First-principles data

When Mg8SeTe7 (Pmm2) (+3% uniaxial strain along [010]) is calculated with mTASK, the conduction-band effective mass is 0.37 m_0.
We ran r2SCAN+D3(BJ)-ATM on In2Ga2AsSb3 (R-3m) (remark: doubtful) and found that its average DOS within approximately ±0.2 eV of the Fermi level is 0.537 states/eV per atom.
We ran HISS+SOC on hexagonal ZrCuGa (P63/mmc) and found that its calculated VBM–CBM gap is 0.00 eV.
We ran HSE06 on monoclinic MnCoPd2Ni2 (P2/m) (uniaxial [010] strain of +1.5%) (remark: doubtful) and found that its ΔE vs. the undeformed cell is 1.430 meV/atom and its uniaxial stress (tension positive) is 2.062 GPa.
When tetragonal Al5As4Sb (I-4) (uniaxial [001] strain of +0.75%) is calculated with HSE06, the calculated Eg^dir is 2.367 eV, the hole eff. mass (directional harmonic avg.) is 0.264 m_0, the ΔE vs. the undeformed cell is 0.316 meV/atom and the uniaxial stress (tension positive) is 0.617 GPa.
When monoclinic Pd4Te3SeI8 (Cm) is calculated with EV93 (remark: doubtful: the gap is so narrow that the bands may be crossed or inverted), the calculated Eg^dir is 0.480 eV.
We ran r²SCAN on tetragonal AuIn4 (I41/a) and found that its D_calc is 8.825 g/cm3, its mean nearest-neighbour distance is 2.871 angstrom, its lattice parameter a is 6.261 angstrom, its lattice parameter c is 12.60 angstrom and its In-site bond length averaged over the 11 nearest neighbours is 3.262 angstrom.
We ran SevenNet-0 (machine-learned potential) on orthorhombic In5N2Sb3 (Immm) (remark: without LO-TO splitting) and found that its highest optical phonon frequency at Γ is 432 1/cm.
We ran MACE-MPA-0 (machine-learned potential) on orthorhombic Sc2TaNbO8 (Pnc2) and found that its min. optical phonon freq. at Γ (imag. as negative) is 72.26 1/cm.
We ran HSE06+D3(BJ) on monoclinic SnPt2Se6 (C2/m) and found that its calculated VBM–CBM gap is 0.97 eV.
When orthorhombic C6H6N2O2 (Pna21) (under 4 GPa pressure) is calculated with PET-OMat-S+D3(BJ) (machine-learned potential), the min. optical phonon freq. at Γ (imag. as negative) is 42.55 1/cm.
We ran PBEsol on tetragonal Al2SSe2 (I41md) (uniaxial [110] strain of -2.4%) and found that its average volume per atom is 26.8 Å³/atom.
When δ2-MoN (under 1.5 GPa pressure) is calculated with HSE06, the average DOS within approximately ±0.2 eV of the Fermi level is 0.347 states/eV per atom and the Fermi velocity averaged over the Fermi surface is 9.108 10⁵ m/s.
We ran r2SCAN+D3(BJ) on monoclinic TaSn3S4Te4 (Pm) and found that its Sn-site bond length averaged over the 6 nearest neighbours is 3.018 angstrom.
We ran r²SCAN on monoclinic AlBiO3 (C2/m) (-1% (001) biaxial strain) and found that its lattice parameter a is 9.566 angstrom, its unit-cell edge length b is 3.830 angstrom, its lattice parameter c is 6.660 angstrom, its D_calc is 7.839 g/cm3, its mean nearest-neighbour distance is 1.942 angstrom and its min. Al–1NN distance is 1.895 angstrom. Experiment gives unstrained AlBiO3 (perovskite, R3c) a density of 8.201 g/cm³ (from unit-cell volume).
We ran PBEsol on orthorhombic Ba3Ag3Cd2InGe6 (F222) (+2.25% [010]/[100] shear strain) and found that its average DOS within approximately ±0.4 eV of the Fermi level is 0.268 states/eV per atom, its ΔE vs. the undeformed cell is 1.588 meV/atom and its shear stress σs is 0.968 GPa.
When 2H-MoTe2 (P63/mmc) is calculated with LDA, the conduction-band effective mass is 0.44 m_0.
We ran HSEsol on orthorhombic CrMnSb2O8 (Cmmm) (+2.25% [010]/[100] shear strain) and found that its calculated VBM–CBM gap is 1.86 eV.
We ran MACE-MPA-0 (machine-learned potential) on rhombohedral Ba4BiO6 (R-3c) (-1.2% (10-10) biaxial strain) and found that its ΔE vs. the undeformed cell is 2.250 meV/atom and its average in-plane stress (σxx + σyy)/2 (tensile > 0) is -1.550 GPa.
When ZrSnS4 (C2/m) is calculated with MS-PBEl (remark: doubtful: it includes the strain energy of another functional's geometry), the formation energy per atom is -0.89 eV per atom.
When tetragonal WO3 (P-421m) is calculated with HSE06@PBE, the calculated Eg^dir is 2.809 eV. Measurements on WO3 (P21/c) find a smallest direct gap of 3.5 eV (direct optical gap, photoelectrochemical).
We ran HSE06 on monoclinic Na2AuGaF6 (C2/m) (-0.5% (100) biaxial strain) and found that its lattice parameter a is 7.060 angstrom, its unit-cell edge length b is 8.754 angstrom, its lattice parameter c is 5.515 angstrom, its D_calc is 4.808 g/cm3, its mean nearest-neighbour distance is 1.989 angstrom and its min. Na–1NN distance is 2.265 angstrom.
When triclinic IBr3 (P-1) (under 3 GPa pressure) is calculated with rev-vdW-DF2, the average volume per atom is 29.4 Å³/atom.
When ScAl3C3 (P63/mmc) is calculated with PBEsol, the min. optical phonon freq. at Γ (imag. as negative) is 69.55 1/cm.
When triclinic C6H22F4N2Sn (P-1) is calculated with rVV10, the formation energy per atom is -0.58 eV per atom.
We ran CHGNet 0.3.0 (machine-learned potential) on orthorhombic PtSi2 (Pnnm) and found that its incompressibility is 160 GPa.
We ran PBEsol on monoclinic Hg3Cu7 (C2/m) (uniaxial [001] strain of +3%) (remark: doubtful) and found that its ΔE vs. the undeformed cell is 2.962 meV/atom.
When rhombohedral Sb8S9 (R-3m) is calculated with SevenNet-l3i5+D3(BJ) (machine-learned potential), the Hill-averaged shear modulus GH is 20.23 GPa, the Young's modulus (Voigt–Reuss–Hill average) is 53.63 GPa, the elastic stiffness c11 is 87.25 GPa, the elastic stiffness c12 is 40.17 GPa, the elastic stiffness c13 is 40.94 GPa and the elastic stiffness c33 is 55.19 GPa.
We ran PBEsol+DMFT on tetragonal Mn2Ta2CSi2 (I4/mmm) and found that its largest screened d-shell local moment in the paramagnetic phase is 0.678 μ_B, its largest instantaneous d-shell magnetic moment is 1.942 μ_B and its quasiparticle mass renormalisation is 1.805.
We ran HSE06 on hexagonal GeI2 (P63mc) and found that its calculated Eg^dir is 2.625 eV and its hole eff. mass (directional harmonic avg.) is 1.308 m_0. In the lab, GeI2 (P-3m1) shows a band gap of 2.59 eV (optical measurement).
When Li3NbSeTe3 (R3m) is calculated with PBEsol, the formation energy per atom is -0.69 eV per atom.
When orthorhombic HfSi2O6 (C222) (under 5 GPa pressure) is calculated with SCAN, the conduction-band effective mass is 0.55 m_0.